Simulation summary

In experiments on Y2SiO5 (C2/c), the optical gap is 6.69 eV (8 K). X2 phase Y<sub>2</sub>SiO<sub>5</sub> was studied in LDA, where its theoretical smallest valence-to-conduction band gap at the same k-point equals 4.806 eV. C<sub>10</sub>H<sub>10</sub>F<sub>6</sub>IN<sub>2</sub>P (space group C2/m) (under biaxial strain of -1% in the (100) plane) was studied in rVV10, where its theoretical smallest valence-to-conduction band gap at the same k-point equals 3.409 eV. C<sub>28</sub>H<sub>16</sub>N<sub>2</sub> (space group C2/c) (at 3 gigapascals) was studied in HSE06+D3, where its theoretical smallest valence-to-conduction band gap at the same k-point equals 2.131 eV. Within BEEF-vdW, PbZnSSe (space group P6<sub>3</sub>mc) (in the unit cell of HgZnSSe) is found to have a theoretical smallest valence-to-conduction band gap at the same k-point of 0.988 eV. Within TPSSh, Y2SeO6 (space group I-42m) (-3% biaxial strain in the (110) plane, other dimensions held) is found to have a theoretical smallest valence-to-conduction band gap at the same k-point of 5.137 eV. Within HSE06, InAlPSb (space group P-4m2) (in the unit cell of GaAlPSb) is found to have a theoretical smallest valence-to-conduction band gap at the same k-point of 0.860 eV. CaSnSb2O8 (space group C2/m) was studied in HSEsol, where its theoretical smallest valence-to-conduction band gap at the same k-point equals 2.372 eV. Si<sub>3</sub>Ge<sub>5</sub> (space group R3m) (biaxially strained by +3% in the (0001) plane, cell otherwise fixed) was studied in HSE06, where its theoretical smallest valence-to-conduction band gap at the same k-point equals 0.692 eV, its strain-induced change in total energy equals 23.95 meV atom⁻¹ and its half-trace of the in-plane stress tensor (compression negative) equals 5.582 GPa. C<sub>7</sub>H<sub>6</sub>N<sub>4</sub>S (space group P-1) was studied in HSE06+D3(BJ), where its theoretical smallest valence-to-conduction band gap at the same k-point equals 2.959 eV. K<sub>2</sub>AgLaCl<sub>6</sub> (space group Fm-3m) was studied in WC, where its theoretical smallest valence-to-conduction band gap at the same k-point equals 3.792 eV. Within r2SCANh, Ca<sub>3</sub>Hf<sub>2</sub>S<sub>7</sub> (space group I4/mmm) is found to have a theoretical smallest valence-to-conduction band gap at the same k-point of 1.736 eV. Within HSE06, Sr<sub>2</sub>LuBiO<sub>6</sub> (space group C2/m) (under biaxial strain of -1.6% in the (010) plane) is found to have a theoretical smallest valence-to-conduction band gap at the same k-point of 4.091 eV, a strain-induced change in total energy of 7.314 meV atom⁻¹ and a half-trace of the in-plane stress tensor (compression negative) of -4.888 GPa. InGa5Te3Se3 (space group Cm) (at 1 GPa) was studied in HSEsol, where its theoretical smallest valence-to-conduction band gap at the same k-point equals 1.482 eV. Within r2SCAN, Zn4O3S (space group I-42m) (+1.6% uniaxial strain along [110]) is found to have a theoretical smallest valence-to-conduction band gap at the same k-point of 1.288 eV. Within PBE0@PBE, SrSnHf2O6 (space group P4/mmm) is found to have a theoretical smallest valence-to-conduction band gap at the same k-point of 4.875 eV. tilasite (CaMgAsO<sub>4</sub>F) was studied in PBEsol, where its theoretical smallest valence-to-conduction band gap at the same k-point equals 4.056 eV. Within LDA, Rb<sub>2</sub>K<sub>2</sub>AuBr<sub>2</sub>Cl (space group P2/m) (biaxially strained by +3.6% in the (001) plane, cell otherwise fixed) is found to have a theoretical smallest valence-to-conduction band gap at the same k-point of 3.149 eV. Na<sub>2</sub>Se<sub>5</sub> (space group C2/m) (strained +1.5% in shear between [001] and [010]) was studied in HSE06, where its theoretical smallest valence-to-conduction band gap at the same k-point equals 1.615 eV, its median energy of optical transitions equals 3.554 eV, its strain-induced change in total energy equals 0.053 meV atom⁻¹ and its τ<sub>shear</sub> equals 0.054 GPa. In<sub>2</sub>Ga<sub>4</sub>TeS<sub>3</sub>Se<sub>2</sub> (space group Cm) (strained +3% in shear between [010] and [001]) was studied in rev-vdW-DF2, where its theoretical smallest valence-to-conduction band gap at the same k-point equals 0.894 eV. TlCu<sub>3</sub>Se<sub>2</sub> (space group C2/m) (under biaxial strain of +1.5% in the (001) plane) was studied in r2SCAN50, where its theoretical smallest valence-to-conduction band gap at the same k-point equals 3.526 eV, its strain-induced change in total energy equals 1.438 meV atom⁻¹ and its half-trace of the in-plane stress tensor (compression negative) equals 0.666 GPa. Pb<sub>6</sub>STe<sub>5</sub> (space group C2/m) (biaxially strained by +2% in the (010) plane, cell otherwise fixed) was studied in r2SCAN, where its theoretical smallest valence-to-conduction band gap at the same k-point equals 1.085 eV. Within revTPSS, Ba2AgSbO6 (space group I4/m) (+2.4% uniaxial strain along [001], other dimensions held) is found to have a theoretical smallest valence-to-conduction band gap at the same k-point of 1.158 eV. Within DD-r2SCANH, C5H5FBrN (space group P21/m) (at 6 GPa) is found to have a theoretical smallest valence-to-conduction band gap at the same k-point of 4.354 eV. In the lab, unstrained WO3 (P21/c) shows a smallest direct gap of 3.5 eV (direct optical gap, photoelectrochemical). Within HSE06, WO3 (space group P4/nmm) (+6.75% shear strain between [100] and [001]) is found to have a theoretical smallest valence-to-conduction band gap at the same k-point of 1.730 eV, a strain-induced change in total energy of 12.40 meV atom⁻¹ and a τ<sub>shear</sub> of 4.213 GPa.